{"formula": "CuMg2", "sg": "P-3m1, no. 164", "case": "at the lattice parameters of Al2Cu", "xc": "LDA", "D(E) averaged from about 0.2 eV below to about 0.2 eV above E_F [states/eV per atom]": 0.317}
{"formula": "BaCaO6Ti2", "sg": "Pmm2, no. 25", "case": "+2.4% isotropic strain within the (100) plane", "xc": "PBEsol", "E_strained − E_unstrained [meV per atom]": 8.351, "mean biaxial stress (tension positive) [GPa]": 4.169}
{"formula": "Ta3Ti2W3", "sg": "Immm, no. 71", "case": "-1.6% axial strain in the [001] direction", "xc": "HISS", "cell volume per atom [A^3/atom]": 16.7}
{"formula": "FePd3", "sg": "P4/mmm", "experiment": "FePd3 (Pm-3m): net moment = 1.1 μB/atom (reduced to 0 K, by magnetic induction measurements)", "xc": "r²SCAN", "magnetization M [μB/atom]": 0.00}